DFT results

When CsCdAuS₂ (space group Cmme) is calculated with hybrid DFT (HSE06), the calculated energy band gap is 3.1 eV. When CsCdAuS2 (orthorhombic) is measured, the band gap is 3.06 eV. We ran r2SCAN+rVV10 on Zr₅Te₄ (space group I4/m) and found that its calculated energy band gap is 0.0 eV. When K₂AgCuF₆ (space group C2/m) is calculated with DFT (r2SCAN), the cell volume per atom is 15 Å³/atom. When SrBe₃O₄ (space group P6̄2c) is calculated with hybrid DFT (HSE06), the calculated direct band gap is 5.75 eV. When Na₂OsTaO₆ (space group P2₁/m) is calculated with DFT (r2SCAN), the enthalpy of formation is -2.2 eV per atom. When η-Mo₆Co₆C is calculated with DFT (r2SCAN) (remark: the magnetic order is undecided), the maximum local moment m_max is 1.70 μB, the net magnetization is 0.69 T and the absolute DOS spin polarization at E_F is 42 %. When Fe₃Sb₂O₁₀ (space group C2) is calculated with r2SCAN+U, the cell volume per atom is 11 Å³/atom. When GeNBr (space group C2) is calculated with r2SCAN+rVV10, the enthalpy of formation is -0.4 eV per atom. When LiCaPt2Cd (space group Pmmn) is calculated with DFT (r2SCAN), the cell volume per atom is 19 Å³/atom. We ran DFT (r2SCAN) on Li₅Hg₂As₃Se₁₂ (space group Pc) and found that its enthalpy of formation is -0.6 eV per atom. When MnVSe₂ (space group P3̄m1) is calculated with DFT (r2SCAN), the calculated direct band gap is 1.41 eV. We ran r2SCAN+U on Bi₂AlCrO₆ (space group P2₁/c) and found that its magnetic moment is 0.0 μB/atom. When CsMg2AuBi2 (space group I4/mmm) is calculated with r2SCAN+rVV10, the D_calc is 6.25 g cm⁻³, the energy above the lowest-energy combination of other phases is 127 meV per atom and the cohesive energy E_c is 2.61 eV per atom. When Mn(CN₂)₂ (space group P3̄m1) is calculated with r2SCAN+rVV10, the magnetic moment is 0.0 μB/atom. We ran DFT (r2SCAN) on Ba₅Ni₂Pb (space group I4/mcm) and found that its cell volume per atom is 37 Å³/atom. When KAgS (space group P63/mmc) is calculated with r2SCAN+rVV10, the cell volume per atom is 24 Å³/atom. We ran DFT (PBE) on inverse perovskite La₃InN and found that its D_calc is 6.67 g cm⁻³, its cohesive energy E_c is 4.93 eV per atom and its density of states at the Fermi level is 0.52 per eV per atom. In experiments on it, the density is 6.821 g/cm³ (cubic, calculated from X-ray lattice parameter). When perovskite YTiO3 (space group Pnma) is calculated with r2SCAN+U, the maximum local moment m_max is 0.68 μB, the net magnetization is 0.20 T and the FM stabilisation energy against the most favourable competing order is 5 meV per magnetic atom. In experiments on it, the ordered moment is 0.77 μB (powder, for Ti, low temperature, neutron diffraction) and the saturation moment per atom is 0.168 μB (orthorhombic GdFeO3-type perovskite, single crystal, 5 K, SQUID magnetometry). We ran DFT (PBE) on PrMn₂Si₂ (space group I4/mmm) and found that its D_calc is 6.08 g cm⁻³, its energy above the lowest-energy combination of other phases is -36 meV per atom and its density of states at the Fermi level is 0.56 per eV per atom. As measured, it has a density of 5.94 g/cm³ (ThCr2Si2 type, powder, 293 K, from lattice constants, neutron diffraction). We ran DFT (r2SCAN) on VWPt₂ (space group Pmm2) and found that its enthalpy of formation is -0.4 eV per atom. We ran r2SCAN+U on Cr2O3F3 (space group R3) and found that its enthalpy of formation is -2.2 eV per atom. When Rb2LuYO4 (space group Pmma) is calculated with DFT (r2SCAN), the magnetic moment is 0.0 μB/atom. When SiO₂ (space group I4̄2d) is calculated with DFT (r2SCAN), the D_calc is 2.23 g cm⁻³, the energy above the lowest-energy combination of other phases is 6 meV per atom and the cohesive energy E_c is 6.47 eV per atom. Measurements on SiO2 (amorphous, quartz glass) find a density of 2210 kg/m³ (293 K). Measurements on SiO2 (amorphous, silica glass) find a cohesive energy of 6.42 eV per atom (mean atomisation enthalpy). We ran PBEsol+DMFT at 600 K with a fixed double counting, paramagnetic on MnNiBe₂ (space group Fm3̄m) (double counting: fixed, kelvin: 600) and found that its paramagnetic DMFT band gap is 0.0 eV, its ratio of the DMFT effective mass to the band mass is 4.6, its Sommerfeld coefficient γ per formula unit from DMFT is 85.7 mJ/(mol K²), its maximum persistent local magnetic moment along one axis in the paramagnetic state (DMFT) is 2.4 μB and its largest DMFT instantaneous local moment m_inst along the spin quantisation axis is 2.77 μB. When ZnMnO₂ (space group I4̄2d) is calculated with r2SCAN+U, the magnetic moment is 0.0 μB/atom. When La₄O₄Se₃ (space group Amm2) is calculated with DFT (PBE), the bulk elastic modulus is 75 GPa. When Ti₆Nb₂Se (space group P6̄2m) is calculated with DFT (r2SCAN), the magnetic moment is 0.0 μB/atom. We ran hybrid DFT (HSE06) on Mn2GeTe3 (space group R-3m) and found that its calculated direct band gap is 1.19 eV. We ran hybrid DFT (HSE06) on La2HfSeS4 (space group Pmc21) and found that its calculated direct band gap is 0.71 eV. We ran DFT (r2SCAN) on tetragonal TlInTe₂ (space group I4/mcm) and found that its D_calc is 6.99 g cm⁻³, its energy above the lowest-energy combination of other phases is -74 meV per atom and its cohesive energy E_c is 2.75 eV per atom. We ran DFT (r2SCAN) on YCo₄Ni₈ (space group I4/mmm) and found that its maximum local moment m_max is 2.01 μB, its net magnetization is 0.90 T, its absolute DOS spin polarization at E_F is 64 % and its FM stabilisation energy against the most favourable competing order is 69 meV per magnetic atom. When EuSiF6 (space group R-3) is calculated with r2SCAN+U, with Eu²⁺ and U = 5 eV, the position of the lowest unoccupied 4f level (r2SCAN+U) is 15.0 eV and the position of the highest occupied 4f level (r2SCAN+U) is 4.1 eV.